Computed values

1. delta-WN (P-6m2): MS1 N(E) within ~0.4 eV of EF 0.502 states/eV per atom
2. L12 Ni3Fe (Pm-3m), substitutional Au impurity at the Ni site, 1 in 24: rev-vdW-DF2 N(E) within ~0.4 eV of EF 0.974 states/eV per atom, spin polarisation in the vicinity of the Fermi level -63.47 %, M_tot per cell 36.72 μB, maximum spin magnetic moment on a single atom 2.859 μB
3. cubic NaO3Cl: HSE06 calculated min. direct gap 7.669 eV
4. monoclinic YMoN3 (P2_1/m): HSE06 unit cell dimension a 5.543 Å, b 3.654 Å, c 7.976 Å, ρ 4.955 g/cm³, average distance from each atom to its closest neighbor 1.929 Å, β angle of the conventional unit cell 109.8 deg
5. rhombohedral KO3Br (R3m), (11-20) surface plane, 8.9 Å film: PBEsol electron affinity (EA) 2.6 eV
6. Ti2VC2 (C2/m), neutral V vacancy, 30-atom cell: SG4 (remark: doubtful: the average over energy may be far from the value at the Fermi level itself, and can even change the other way) N(E) within ~0.4 eV of EF 0.566 states/eV per atom
7. CuIn2Se3Cl (Cm), (010) surface, 6.1 Å film: r2SCAN+D3(BJ)-ATM (remark: doubtful: it includes the strain energy of another functional's geometry) E_surf 0.6 J m⁻²
8. trigonal Ba3MnNb2O9 (P-3m1): r2SCAN unit cell dimension a 5.824 Å, c 7.160 Å; vs observed: a = 5.812, c = 7.144 Å (diffraction)
9. tetragonal La3Rh2C2N3 (I4/mmm), neutral missing La atom (13-fold site), 50-atom cell, from the pure elements: SevenNet-l3i5 (machine-learned potential) formation energy 1.7 eV
10. monoclinic Sr2CuP2O8 (C2/m), (001) surface plane, 18.8 Å film: r2SCAN+D3(BJ)-ATM (remark: not the ground state) maximum spin magnetic moment on a single atom 0.702 μB
11. trigonal HfSn2S3Se3 (P3m1), substitutional Te impurity at the S site (site 2 of 3), 1 in 12: r2SCAN+D3(BJ) unit cell dimension a 3.741 Å, c 18.48 Å, average bond length at the dopant site (3 nearest neighbors) 2.857 Å, atomic volume change ΔΩ/Ω0 2.288 %
12. Hf6GeAs2 (P31m), Nb substituting for Hf (12-fold site), 1 in 18: r2SCAN substitutional energy 0.4 eV
13. orthorhombic YRhGa (Pnma), neutral missing Ga atom, 24-atom cell, from the pure elements: SG4 (remark: doubtful: it includes the strain energy of another functional's geometry) formation energy 2.7 eV
14. CrSb3SeS7 (R3m): PBEsol+DMFT largest screened d-shell local moment in the paramagnetic phase 2.459 μB, largest instantaneous d-shell magnetic moment 2.884 μB
15. Gd2Tl (P63/mmc): MS-B86bl N(E) within ~0.2 eV of EF 0.869 states/eV per atom, spin polarisation in the vicinity of the Fermi level 32.30 %, maximum spin magnetic moment on a single atom 7.166 μB
16. Y5CuGa4 (P4/mmm), (101) surface, 10.2 Å film: HISS vacuum work function 3.7 eV